Calculated properties

* Au3Ba2P (space group Pmm2, #25): r²SCAN theoretical band gap 0.00 eV
* Sr3Sn4 (space group Immm): r²SCAN theoretical band gap 0.00 eV
* HgCd4Se5 (space group R3m): HSE theoretical band gap 0.97 eV
* Ca2NbN3 (space group C2/c): HSE theoretical band gap 1.85 eV
* TiBaF5 (space group C2/c, #15): HSE theoretical band gap 3.58 eV
* OsCaRa2O6 (space group Fm-3m, #225): HSE theoretical band gap 1.07 eV
* SnMgSr2O5 (space group Cmc21, #36): r²SCAN theoretical band gap 2.81 eV
* Bi4GeTe7 (space group P-3m1, #164): GW (G0W0@r²SCAN) theoretical band gap 0.99 eV; vs measured: band gap = 0.21 eV (powder, temperature dependence of resistivity in the intrinsic region)